SiCl3 (C2/m, No. 12), +2.25% shear strain between [010] and [100] by rev-vdW-DF2 -> calculated electronic band gap 4.9 eV
vacancy-ordered double perovskite K2PtBr6 (Fm-3m), +3% biaxial strain in the (001) plane, other dimensions held by HSE06@PBE -> calculated electronic band gap 2.0 eV
SrSnZr2O6 (P4/mmm) by PBEsol -> calculated electronic band gap 2.9 eV
GeHf2O6 (C222), +0.5% biaxial strain in the (100) plane by HSE06@PBE -> calculated electronic band gap 6.0 eV
ordered YSc0.5In0.5N2 (R3m, No. 160), -4.5% biaxial strain in the (0001) plane, other dimensions held by LDA -> calculated electronic band gap 0.4 eV
Ti2CN (Cmmm, No. 65), +3.6% shear strain between [001] and [100] by r2SCAN -> calculated electronic band gap 0.0 eV
NaSnSb (P63mc) by PBE -> calculated electronic band gap 0.0 eV
CdHgAsBr (R3m, No. 160), -2.4% uniaxial strain along [0001] by HSEsol -> calculated electronic band gap 0.0 eV
GaAlO3 (gallium aluminum oxide) (Cm, No. 8) by LDA -> calculated electronic band gap 3.4 eV; vs experimental value: GaAlO3 (alloy, R-3c): band gap 6.45 eV (film, XPS energy-loss onset)
MgO (magnesia) by WC -> calculated electronic band gap 4.4 eV; vs experimental value: band gap 7.8 eV (rock-salt, approximate)
La3Tl (Pm-3m), +1.5% biaxial strain in the (001) plane, other dimensions held by PBE -> calculated electronic band gap 0.0 eV; vs experimental value: unstrained La3Tl (L1_2, AuCu3 type, Pm-3m): band gap 0 eV (a metal, no gap)
ZrNCl, sheet by HSE06@PBE -> calculated electronic band gap 3.2 eV
HfO2 (P42/mnm), on the lattice of WO2 by HSE06 -> calculated electronic band gap 3.7 eV; vs experimental value: HfO2 (phase not stated): band gap 5.6 eV (approximate, gate dielectric)
Sn4ZrGe5 (R3m) by PBEsol -> calculated electronic band gap 0.0 eV
ScAlSi2O7 (C2), +1.5% biaxial strain in the (100) plane, other dimensions held by HSE06 -> calculated electronic band gap 6.4 eV
Sn2S3Te (Ima2), +4.5% shear strain between [100] and [001] by rSCAN (remark: doubtful: so small a gap may close between the k-points) -> calculated electronic band gap 0.1 eV
GeS (germanium monosulfide) (Cmcm, No. 63) by HSE06@PBE -> calculated electronic band gap 0.9 eV; vs experimental value: GeS (Pnma): band gap 1.77 eV (298 K)
ordered Ge0.5Sn0.5Se2, isolated sheet, +0.8% biaxial strain in its plane by PBE0@PBE -> calculated electronic band gap 1.6 eV
Li2SnWO6 (lithium tin tungsten oxide) (P4/m, No. 83) by HSE06 -> calculated electronic band gap 3.4 eV
ordered SnS1.75Se0.25 (R3m, No. 160) by PBEsol -> calculated electronic band gap 0.9 eV
PbSiC2 (P3m1, No. 156) by r2SCAN -> calculated electronic band gap 0.8 eV
trigonal tellurium, -2.4% biaxial strain in the (0001) plane, other dimensions held by RPBE -> calculated electronic band gap 0.0 eV; vs experimental value: unstrained Te (P3121): band gap 0.33 eV (298 K)
MgZnSi2O6 (Cm), on the lattice of MgZnGe2O6 by HSE06@PBE -> calculated electronic band gap 3.5 eV
tetragonal silver(I) iodide (P4/nmm, No. 129), -1.5% biaxial strain in the (001) plane by LDA -> calculated electronic band gap 1.0 eV; vs experimental value: unstrained AgI (P63mc): band gap 2.8 eV
ordered Sn1.5Ge1.5N4 (Pm, No. 6), -2.25% biaxial strain in the (001) plane by PBEsol -> calculated electronic band gap 0.7 eV
TiGeO4 (Pnc2, No. 30), on the lattice of SnGeO4 by HSE06 -> calculated electronic band gap 3.6 eV
ordered In0.5GaAl0.5O3 (R3, No. 146) by HSE06@PBE -> calculated electronic band gap 4.3 eV
ferroelectric orthorhombic zirconium oxide, -2% biaxial strain in the (001) plane by HSE06@PBE -> calculated electronic band gap 5.9 eV; vs experimental value: unstrained ZrO2 (phase not stated): band gap 5.8 eV (indirect)
NbMoN2 (niobium molybdenum nitride) (P-6m2, No. 187), -2% biaxial strain in the (0001) plane by PW91 -> calculated electronic band gap 0.0 eV
WCrS2Se2 (P3m1) by rev-vdW-DF2 (remark: doubtful: the gap is so narrow that the bands may be crossed or inverted) -> calculated electronic band gap 0.1 eV
rhodplumsite (Rh3Pb2S2) by PBEsol -> calculated electronic band gap 0.0 eV
FeSi-type ruthenium monosilicide (P213, No. 198), +1.5% biaxial strain in the (001) plane, other dimensions held by GW (G0W0@PBE) (remark: doubtful: the step to a band edge, which was taken from another method's bands, may not hold here) -> calculated electronic band gap 0.3 eV; vs experimental value: unstrained RuSi (P213): band gap 0.26 eV (electrical transport)